DFT results

LDA run on V₂MoWS₈ (Pmm2) finished: computed electronic band gap = 0.00 eV
r2SCAN run on K₂LiSb (Cmcm) finished: elastic-constant Debye temperature T_D = 196.8 K
PET-OMat-S (machine-learned potential) run on TaNi₆Si (P4/mmm) finished: V/N = 11.5 Å^3/atom
r2SCAN run on InSc4N5 (R-3m) finished: ρ_calc = 5.170 g/cm^3, average nearest-neighbor distance ⟨d_NN⟩ = 2.261 Å, cell parameter a = 3.219 Å, unit cell dimension c = 39.15 Å, average distance from the In site to its 6 nearest neighbors = 2.311 Å
mTASK run on SrZn₅Bi₄ (P3̄m1) finished: mean density of states in a window of roughly ±0.2 eV centred on E_F = 0.184 states/eV per atom
PBE+U run on Li₆NiOF₆ (I4/mmm) finished: highest spin moment of any atom = 1.760 μB
M08-HX run on CsTlSe (P4/nmm) finished: energy at which optical absorption first reaches 10 per micrometre = 4.124 eV, reflectivity at 589 nm = 15.19 %, refractive index n (λ = 589 nm) = 2.278, extinction coefficient κ (λ = 589 nm) = 0.000, refractive index n (λ = 193 nm) = 1.846, extinction coefficient κ (λ = 193 nm) = 2.289
r2SCAN+rVV10 run on Hg₄Zn₄S₇Se (P3m1) finished: harmonic average of the effective mass of holes over crystal directions = 0.270 m_0
PET-OMAD-S (machine-learned potential) run on orthorhombic SrZrO₃ (Pnma), uniaxial [100] strain of +2.4% finished: V/N = 13.8 Å^3/atom [measured: unstrained SrZrO3 (Pnma): volume 13.79 Å³/atom (diffraction)]
OFR2 run on MoCoGe (Pnma), with the lattice vectors of NbCoGe finished: mean density of states in a window of roughly ±0.4 eV centred on E_F = 0.886 states/eV per atom
PBE0 run on Sb2S3 (R-3c) finished: computed electronic band gap = 2.29 eV [measured: Sb2S3 (orthorhombic, Pnma): band gap 1.72 eV (298 K, direct)]
DD-RSH-CAM run on Ca₂HgO₂Br₂ (C2/m) finished: computed lowest direct band-gap energy E_dir = 5.573 eV
r2SCAN run on Sr₂SiO₄ (I4/mmm) (remark: without LO-TO splitting) finished: highest phonon wavenumber at q = 0 (without LO–TO splitting) = 621 cm-1
r2SCAN run on AlSiSbN₄ (R3) finished: V/N = 16.7 Å^3/atom
rev-vdW-DF2 run on Pb₃Ni₂S₅ (Cmmm) finished: mean density of states in a window of roughly ±0.2 eV centred on E_F = 0.619 states/eV per atom
SevenNet-l3i5+D3(BJ) (machine-learned potential) run on chlorothiazide form I (C₇H₆ClN₃O₄S₂) finished: E_form = -0.37 eV atom⁻¹